Computed values

PBEsol run on TaNbO5 (#107) finished: lowest optical phonon frequency at Γ (imaginary shown as negative) = -176.3 cm⁻¹
PBE run on LuPdGe (P63mc) finished: ρ_calc = 10.18 g/cm3, mean distance to the closest neighbouring atom = 2.689 Å, cell parameter a = 4.379 Å, cell length c = 6.955 Å, mean distance d_avg of the 7 nearest atoms from the Pd site = 2.788 Å
PBE run on AlHf2VO8 (#82) finished: formation enthalpy = -3.0 eV per atom
PET-MAD-S 1.6 (machine-learned potential) run on Ba2InTaO6 (barium indium tantalate) (#123) finished: mean atomic volume = 14 Å³/atom
PBE run on TiVO3 (R-3), +2% biaxial strain in the (11-20) plane finished: magnetization M = 0.0 Bohr magnetons per atom
LDA run on IrNi3Si4 (Pm) (remark: doubtful: it includes the strain energy of another functional's geometry) finished: formation enthalpy = -0.6 eV per atom
LAK run on PbSnSSe (#160), biaxially strained by -0.8% in the (0001) plane (remark: doubtful: it relaxed to a cell whose proportions differ from the given one's by over 8%) finished: mean atomic volume = 30 Å³/atom
r2SCAN+SOC run on ScGaTe3 (#156) finished: DOS within ~0.2 eV of EF = 0.152 states/eV per atom
PET-MAD-S 1.6 (machine-learned potential) run on Au3Ag2Sn (#12), biaxially strained by -0.5% in the (001) plane finished: mean atomic volume = 19 Å³/atom
rev-vdW-DF2 run on Bi2O2Se (bismuth oxyselenide) (#160) (remark: doubtful) finished: orientationally averaged effective hole mass (harmonic average) = 0.396 m0 [experimental value: Bi2O2Se (I4/mmm): hole mass = 0.3 m_e (single crystal, transverse, ARPES)]
MEAM (force field) run on Pd (palladium), biaxially strained by -3% in the (110) plane finished: mean atomic volume = 14 Å³/atom [experimental value: unstrained Pd (Fm-3m): volume = 14.71 Å³/atom (diffraction)]
r2SCAN run on CaScMn2O6 (#31) finished: largest local magnetic moment (spin contribution) = 3.400 μB